Ag in I4/mmm, no. 139 was studied in SevenNet-l3i5 (machine-learned potential), where its mean atomic volume equals 18.2 Å³/atom. When Ag (Fm-3m) is measured, the volume is 17.06 Å³/atom (diffraction).
Within r²SCAN+D3(BJ), HfTiTe4 in P2/c is found to have a mean atomic volume of 28.9 Å³/atom.
Within DFT-LDA, NiAs-type TiSe in P63/mmc, no. 194 (at 3 GPa) is found to have a mean atomic volume of 15.7 Å³/atom. In the lab, TiSe (P63/mmc) at ambient pressure shows a volume of 17.06 Å³/atom (diffraction).
Within r2SCAN meta-GGA, B2 PbS (at 1.5 GPa) is found to have a mean atomic volume of 23.5 Å³/atom. As measured, PbS (Fm-3m) at ambient pressure has a volume of 26.06 Å³/atom (250 K, diffraction).
Within DFT (PBEsol), vacancy-ordered double perovskite Rb2PtCl6 (+1% biaxial strain in the (001) plane) is found to have a mean atomic volume of 27.2 Å³/atom. In experiments on unstrained Rb2PtCl6 (Fm-3m), the volume is 26.82 Å³/atom (diffraction).
AuPTe2 in Pm, no. 6 was studied in rev-vdW-DF2, where its mean atomic volume equals 27.8 Å³/atom.
NbMo11 in Immm, no. 71 was studied in MACE-MPA-0 (machine-learned potential), where its mean atomic volume equals 15.9 Å³/atom.
chalcopyrite CdSnAs2 (+3% biaxial strain in the (001) plane) was studied in AM05, where its mean atomic volume equals 28.9 Å³/atom.